Calculated properties

* trigonal Cu2Mg2Ca3P4 [P-3m1], neutral P-site vacancy (7-fold site), 33-atom cell: r2SCAN calculated widest gap near the Fermi level 0.258 eV, calculated gap between filled and empty levels 0.000 eV
* monoclinic Zn2Sn3CdO6 [Pm]: BEEF-vdW (remark: doubtful: this method may have relaxed the cell to another structure than the given one) calculated widest gap near the Fermi level 1.112 eV, calculated gap between filled and empty levels 1.112 eV
* trigonal LuLi2KSb2 [P-3m1]: HSE06 calculated widest gap near the Fermi level 1.180 eV, calculated gap between filled and empty levels 1.180 eV
* orthorhombic VCa3N3 [Cmcm], Ti atom occupying a vanadium lattice site, 1 in 4: r2SCAN+rVV10 calculated widest gap near the Fermi level 0.481 eV, calculated gap between filled and empty levels 0.481 eV
* Sn3Si4Ge7 [R3], Sb substituting for Ge (site 2 of 3), 1 in 14: HSE06 calculated widest gap near the Fermi level 0.777 eV, calculated gap between filled and empty levels 0.000 eV
* tetragonal SnHfO4 [I-4m2]: PBEsol calculated widest gap near the Fermi level 3.167 eV, calculated gap between filled and empty levels 3.167 eV
* monoclinic CdAuCsTe2 [C2/m], Bi atom occupying a Te lattice site, 1 in 12: MS-PBEl (remark: doubtful: the cells may differ in a second way, such as a distortion that only some of them made, so their differences needn't come from the stated change) calculated widest gap near the Fermi level 0.951 eV
* monoclinic ordered HfSn0.5Ge0.5O4 [Pm]: DSH calculated widest gap near the Fermi level 5.198 eV, calculated gap between filled and empty levels 5.198 eV
* LaHI2, neutral H-site vacancy in a sheet, 64-atom cell: HSEsol calculated widest gap near the Fermi level 2.524 eV, calculated gap between filled and empty levels 1.190 eV, net spin moment of the cell 1 μB, largest spin moment on one atom 0.114 μB
* rhombohedral ZnGaInO4 [R3m], Er atom occupying an In lattice site, 1 in 4: r2SCAN0 (remark: doubtful) calculated widest gap near the Fermi level 4.329 eV [measured: undoped ZnGaInO4 (R-3m): band gap 3.27 eV (powder, optical gap)]
* In2Al2N3P [Pm], under -2.4% of biaxial strain in the (001) plane (on the ordered crystal's own axes): r2SCAN0 (remark: doubtful: the k-points may have missed a band edge, or a crossing of bands) calculated widest gap near the Fermi level 0.713 eV, calculated gap between filled and empty levels 0.713 eV
* rhombohedral ordered Hg0.25Zn0.75S0.625Se0.375 [R3m]: HSE06 calculated widest gap near the Fermi level 0.807 eV, calculated gap between filled and empty levels 0.807 eV
* triclinic ordered Cd0.875Hg0.125S0.5Se0.5 [P1]: GW (G₀W₀@r2SCAN) calculated widest gap near the Fermi level 1.276 eV, calculated gap between filled and empty levels 1.276 eV
* rhombohedral AgNa2SbCl6 [R3]: LDA calculated widest gap near the Fermi level 2.117 eV, calculated gap between filled and empty levels 2.117 eV
* monoclinic ordered GeS0.125Se0.75Te0.125 [Pm]: HSE06 calculated widest gap near the Fermi level 1.245 eV, calculated gap between filled and empty levels 1.245 eV
* tetragonal ordered Sr0.75Ca0.25F2 [I4/mmm], Na atom occupying a Ca lattice site, 1 in 4: r2SCAN calculated widest gap near the Fermi level 7.525 eV, calculated gap between filled and empty levels 0.000 eV
* La3CuSnSe7 [P63], As substituting for Se (site 1 of 3), 1 in 14: HSE06 calculated widest gap near the Fermi level 1.985 eV, calculated gap between filled and empty levels 0.000 eV
* monoclinic Zn3CdMg3O7 [Cm], neutral Cd on the Mg site (site 1 of 3), 28-atom cell: PBEsol calculated widest gap near the Fermi level 0.995 eV, calculated gap between filled and empty levels 0.995 eV
* rhombohedral Al3Ga2In2N7 [R3m], Si atom occupying an Al lattice site (site 2 of 3), 11.1% Si: HSE06 calculated widest gap near the Fermi level 1.516 eV, calculated gap between filled and empty levels 0.000 eV
* orthorhombic RhLi3H4 [Cmcm]: HSE06 calculated widest gap near the Fermi level 1.050 eV, calculated gap between filled and empty levels 1.050 eV
* monoclinic Sc5Y3N8 [C2/m]: HSE06 calculated widest gap near the Fermi level 0.970 eV, calculated gap between filled and empty levels 0.970 eV
* cubic AgBC4N4 [P-43m], Sb atom occupying a B lattice site, 1 in 4: MS0 calculated widest gap near the Fermi level 3.222 eV, calculated gap between filled and empty levels 3.222 eV
* KNa2Cu3P2 [R-3m]: PBE0 calculated widest gap near the Fermi level 1.995 eV, calculated gap between filled and empty levels 1.995 eV
* trigonal Cu2Mg2Sr3As4 [P-3m1], Ca atom occupying a Mg lattice site, 1 in 8: r2SCAN calculated widest gap near the Fermi level 0.652 eV, calculated gap between filled and empty levels 0.652 eV